Computed values

KLi2BN2 (I4/mmm, #139), under biaxial strain of +1.5% in the (110) plane | GW (G0W0@PBE) | calculated electronic band gap: 5.2 eV
zinc-blende gallium nitride (F-43m, #216) | GW (G0W0@PBE) | calculated electronic band gap: 2.7 eV; vs experiment: band gap 3.23 eV (zincblende, direct, modulated photoreflectance)
wurtzite gallium arsenide (P63mc, #186), under 1 GPa | PBE | calculated electronic band gap: 0.3 eV; vs experiment: GaAs (phase not stated) at ambient pressure: band gap 1.42 eV (crystalline material)
Zr2N2O (I4/mmm, #139) | HSE06 | calculated electronic band gap: 2.7 eV
AuAg2PdIn (R3m), -3.6% biaxial strain in the (0001) plane | r2SCAN | calculated electronic band gap: 0.0 eV
intermetallic LiPt2Sn (P63/mmc, #194), under biaxial strain of +0.75% in the (0001) plane | LDA | calculated electronic band gap: 0.0 eV
copper indium tin oxide CuIn2SnO6 (P-6m2, #187) | AM05 | calculated electronic band gap: 0.0 eV
tetragonal lead titanate (P4mm, #99) | PBEsol | calculated electronic band gap: 1.7 eV
zinc oxide (P63/mmc, #194) | r2SCAN | calculated electronic band gap: 1.1 eV; vs experiment: ZnO (phase not stated): band gap 3.2 eV (near room temperature)
NiAs-type MoN (P63/mmc), +1% biaxial strain in the (0001) plane | PBE | calculated electronic band gap: 0.0 eV; vs experiment: unstrained MoN (P63mc): band gap 0 eV (a metal, no gap)
HfZrS3Se (P3m1, #156), uniaxial [0001] strain of +1% | HSE06@PBE | calculated electronic band gap: 1.2 eV
Hf2ZrS3Se3 (P3m1), +1.5% biaxial strain in the (0001) plane, other dimensions held | r²SCANh | calculated electronic band gap: 1.2 eV
lithium tantalum niobium oxide Li2TaNbO6 (R3, #146) | HSE06@PBE | calculated electronic band gap: 5.4 eV
MgAl2O4 (Imma), +1.2% biaxial strain in the (010) plane | PBE0@PBE | calculated electronic band gap: 6.9 eV
copper indium gallium oxide Cu2InGaO4 (C2/m, #12), uniaxial [001] strain of -2% | r²SCANh+D4 | calculated electronic band gap: 1.6 eV
cubic perovskite cesium calcium bromide | PBE | calculated electronic band gap: 4.4 eV
WMoSe2Te2 (P3m1, #156) | PBE+D3(BJ) | calculated electronic band gap: 0.6 eV
NaCl-type magnesium telluride, starting from the P3221 structure | HSE06@PBE | calculated electronic band gap: 1.1 eV; vs experiment: MgTe (F-43m): band gap 3.5 eV (quoted in the Experimental column of Table 1)
Ga3PAs2 (I-4m2) | PBE0 | calculated electronic band gap: 2.0 eV
Na2CO3 (C2/m), +3% biaxial strain in the (010) plane, other dimensions held | PBE | calculated electronic band gap: 3.6 eV
Ge2PBr, two-dimensional (2D) nanosheet, strained +2% along both in-plane axes | r2SCAN | calculated electronic band gap: 1.2 eV
Ge2OF2 (C2/m) | HSE06@PBE | calculated electronic band gap: 4.1 eV
strontium zirconium hafnium oxide Sr2ZrHfO6 (Pmm2, #25) | PBEsol | calculated electronic band gap: 3.5 eV
titanium indium aluminum oxide Ti4InAlO2 (P-6m2, #187) | PBEsol+U | calculated electronic band gap: 0.0 eV